Computed values

Fr2PdF5 (P4/mmm), +1% biaxial strain in the (001) plane; r²SCAN; volume per atom: 23.6 Å³/atom
NbV5 intermetallic (Cmmm, no. 65); BEEF-vdW; volume per atom: 14.3 Å³/atom
α-tellurium(IV) oxide (P41212, no. 92); r²SCAN; volume per atom: 14.9 Å³/atom [measured: volume 14.70 Å³/atom (diffraction)]
Ti3Ni2Al (P4/mmm); HSE; volume per atom: 14.3 Å³/atom
chromium titanium molybdenum nitride CrTi2MoN4 (R3m, no. 160); GGA-PBEsol; volume per atom: 9.2 Å³/atom
PdAu4Ag intermetallic (F-43m, no. 216); DFT-LDA; volume per atom: 17.7 Å³/atom
rhodium germanide Rh8Ge (I4/mmm, no. 139), -1.5% biaxial strain parallel to (110); GGA-PBEsol; volume per atom: 13.4 Å³/atom
BaCu2Bi4 intermetallic (Cmmm, no. 65), +1.6% biaxial strain parallel to (010); r²SCAN+D3(BJ); volume per atom: 28.4 Å³/atom
tin lead silicide Sn2Pb5Si (Pmm2, no. 25); r²SCAN; volume per atom: 37.2 Å³/atom
tantalum niobium vanadium nitride TaNbVN3 (P3m1, no. 156); PET-OMAD-S (machine-learned potential); volume per atom: 10.0 Å³/atom
Be2Cd3S4Te (R3m, no. 160); GGA-PBEsol; volume per atom: 22.1 Å³/atom
Mg2ZnAl (P4mm); r²SCAN; volume per atom: 18.4 Å³/atom